{"compound": "PdAuZn", "space_group": "I4mm", "method": "HSE06", "remark": "doubtful: it includes the strain energy of another functional's geometry", "formation energy from the elements [eV atom⁻¹]": -0.43}
{"compound": "CuGePSe", "space_group": "R3m", "method": "GGA-PBEsol", "lowest zone-center optical phonon frequency (negative if imaginary) [cm-1]": 59.80}
{"compound": "Cd4HgSeTe4", "space_group": "I-4", "system": "-1.2% uniaxial strain along [110]", "method": "Stillinger-Weber (force field)", "total energy per atom referenced to zero strain [meV atom⁻¹]": 0.725, "σ (uniaxial, tension positive) [GPa]": -0.603}
{"compound": "MoGeO2", "space_group": "R-3m", "method": "SevenNet-0 (machine-learned potential)", "remark": "doubtful: it relaxed to a cell whose proportions differ from the given one's by over 8%", "lowest zone-center optical phonon frequency (negative if imaginary) [cm-1]": 64.39}
{"compound": "Sr2MgSe3", "space_group": "Immm", "method": "LAK", "remark": "doubtful", "electron effective mass [m₀]": 0.42}
{"compound": "Pb4SnS3Se2", "space_group": "Imm2", "method": "LAK", "theoretical band gap [eV]": 0.71}
{"compound": "BaSe2O6", "space_group": "R3", "method": "rVV10", "average volume per atom [A^3/atom]": 24.0}
{"compound": "CoAsO4", "space_group": "C2/m", "system": "at 4 GPa", "method": "rVV10", "theoretical lowest direct band-gap energy E_dir [eV]": 1.232}
{"compound": "CaYPt2", "space_group": "P4/mmm", "method": "HSE06", "C13 [GPa]": 52.86, "C33 [GPa]": 126.6, "C44 [GPa]": 33.43, "Poisson's ratio (Hill)": 0.304, "longitudinal wave velocity of the polycrystalline aggregate [km/s]": 3.565, "aggregate shear-wave velocity VS [km/s]": 1.891}
{"compound": "KPt2As2", "space_group": "I4/mmm", "system": "on the lattice of KCo2As2", "method": "GGA-PBEsol", "lowest zone-center optical phonon frequency (negative if imaginary) [cm-1]": 47.54}
{"compound": "α-Sr2VO4", "space_group": "I4/mmm", "system": "+2.4% biaxial strain in the (100) plane, other dimensions held", "method": "GGA-PBEsol", "lowest zone-center optical phonon frequency (negative if imaginary) [cm-1]": 110.0}
{"compound": "Pb6S5Se", "space_group": "C2/m", "method": "r²SCAN", "formation energy from the elements [eV atom⁻¹]": -0.69}
{"compound": "MoMn2Pt", "space_group": "P4/mmm", "method": "optB88-vdW", "remark": "doubtful", "formation energy from the elements [eV atom⁻¹]": -0.13}
{"compound": "Ca4TiSiO8", "space_group": "Cmmm", "method": "HSE06", "theoretical band gap [eV]": 4.46}
{"compound": "AgAlO2", "space_group": "P63/mmc", "system": "+0.75% uniaxial strain along [1-100]", "method": "r²SCAN", "cell parameter a [Å]": 2.894, "cell parameter along the c axis [Å]": 12.24, "density ρ [g/cm3]": 6.268, "average nearest-neighbor distance ⟨dNN⟩ [Å]": 1.964, "minimum first-shell distance around Al [Å]": 1.916, "largest Al–ligand distance in the first coordination shell [Å]": 1.927, "expt.": "unstrained AgAlO2 (P63/mmc): a = 2.896, c = 12.219 Å (structure determination)"}
{"compound": "GaAuBi2", "space_group": "R3m", "method": "optB88-vdW", "lowest zone-center optical phonon frequency (negative if imaginary) [cm-1]": 38.92}
{"compound": "Sc4Fe3RuIn4", "space_group": "Imm2", "method": "GGA-PBEsol", "density ρ [g/cm3]": 7.263, "average nearest-neighbor distance ⟨dNN⟩ [Å]": 2.716, "cell parameter a [Å]": 4.668, "unit cell dimension b [Å]": 9.338, "cell parameter along the c axis [Å]": 9.523, "average distance from Ru to its 14 nearest neighbors [Å]": 2.991}
{"compound": "Rb4IrO4", "space_group": "C2/m", "method": "vdW-DF-C09", "remark": "doubtful: it includes the strain energy of another functional's geometry", "formation energy from the elements [eV atom⁻¹]": -1.46}
{"compound": "CdHg3S2Te2", "space_group": "R3m", "method": "PET-MAD-S 1.6 (machine-learned potential)", "lowest zone-center optical phonon frequency (negative if imaginary) [cm-1]": 11.86}
{"compound": "HfPtS4", "space_group": "P-3m1", "system": "+2% biaxial strain in the (0001) plane, other dimensions held", "method": "LDA", "lowest zone-center optical phonon frequency (negative if imaginary) [cm-1]": 28.77}
{"compound": "Sr2PtZnN", "space_group": "P4/mmm", "method": "MACE-MPA-0 (machine-learned potential)", "bulk modulus B0 [GPa]": 48}
{"compound": "SrHOI", "space_group": "P6_3mc", "system": "-3% biaxial strain in the (0001) plane", "method": "LDA", "remark": "without LO-TO splitting", "highest Γ-point phonon frequency [cm-1]": 3523}
{"compound": "Rb2Mg2SbBi", "space_group": "P4mm", "method": "optPBE-vdW", "mh* (harmonic average over directions) [m₀]": 0.469}
{"compound": "ScAsO4", "space_group": "P21/c", "method": "mTASK", "electron effective mass [m₀]": 0.56}
{"compound": "ScCo4Zn", "space_group": "F-43m", "method": "HSE06", "formation energy from the elements [eV atom⁻¹]": -0.25}
{"compound": "Ca2PbS3", "space_group": "P-3m1", "method": "GGA-PBEsol", "average volume per atom [A^3/atom]": 23.6}
{"compound": "InAl4Sb5", "space_group": "I-4m2", "system": "-1.6% biaxial strain in the (001) plane", "method": "GGA-PBEsol", "remark": "without LO-TO splitting", "highest Γ-point phonon frequency [cm-1]": 337}
{"compound": "CaAgSeCl", "space_group": "R-3m", "system": "-1.5% biaxial strain in the (0001) plane", "method": "optB88-vdW", "theoretical lowest direct band-gap energy E_dir [eV]": 1.745}
{"compound": "Zr4CN3", "space_group": "Pm", "method": "GGA-PBEsol", "remark": "without LO-TO splitting", "highest Γ-point phonon frequency [cm-1]": 667}
{"compound": "La2SeSHF", "space_group": "P3m1", "system": "1 + 1 superlattice", "method": "r²SCAN", "mh* (harmonic average over directions) [m₀]": 1.353, "maximum zone-centre vibrational frequency of the computational cell [cm-1]": 948.3}
{"compound": "Sn2HgZn3Te6", "space_group": "P3m1", "method": "MACE-MPA-0 (machine-learned potential)", "formation energy from the elements [eV atom⁻¹]": -0.30}
{"compound": "La6N2O2SeS3", "space_group": "Cm", "method": "r2SCAN+D3(BJ)-ATM", "theoretical band gap [eV]": 2.29}